DFT results

| crystal | symmetry | system | functional | computed smallest direct gap [eV] | measured |
|---|---|---|---|---|---|
| KBBF (KBe2BO3F2) | - | biaxial ε_∥ = -2.25%, (0001) plane | r²SCAN | 6.495 | unstrained KBe2BO3F2 (R32): optical gap = 8.43 eV (UV absorption edge) |
| tetragonal perovskite PbTiO3 | - | biaxial ε_∥ = -0.8%, (110) plane | DFT-LDA | 1.923 | - |
| ordered Ge0.5Si0.5O2 | P2_1/c | ε = +2% along [001], all other strain components zero | HSE06@PBE | 4.300 | - |
| hexagonal Y2O3 | P-3m1 | biaxial ε_∥ = -0.5%, (0001) plane | revPBE | 4.399 | unstrained Y2O3 (cubic, Ia-3): band gap = 5.6 eV |
| SnGe2SiO8 | C2/m | - | PBE0@PBE | 4.870 | - |
| stishovite (SiO2) | - | -3.6% [110] uniaxial strain | HSE06@PBE | 7.775 | unstrained SiO2 (P42/mnm): optical gap = 8.75 eV (single crystal, 290 K, optical absorption threshold) |
| InTe | P-6m2 | under an applied pressure of 1.5 GPa | HSE06@PBE | 0.868 | InTe (I4/mcm) at ambient pressure: band gap = 0.22 eV (polycrystal, optical absorption) |
| calcite-type ScBO3 | R-3c | - | GGA-PBEsol | 4.110 | - |
| CdSnO3 | C2/m | - | GGA-PBEsol | 0.438 | CdSnO3 (Pnma): optical gap = 3.0 eV (at an unstated temperature) |
| In3SbS2Se4 | Cm | +0.5% [100] uniaxial strain | PBE+D3(BJ) | 0.657 | - |
| B2AsSb | R3m | +1% [0001] uniaxial strain | GGA-PBE | 1.321 | - |
| YAlN2 | P3m1 | - | GW (G0W0@PBE) | 3.519 | - |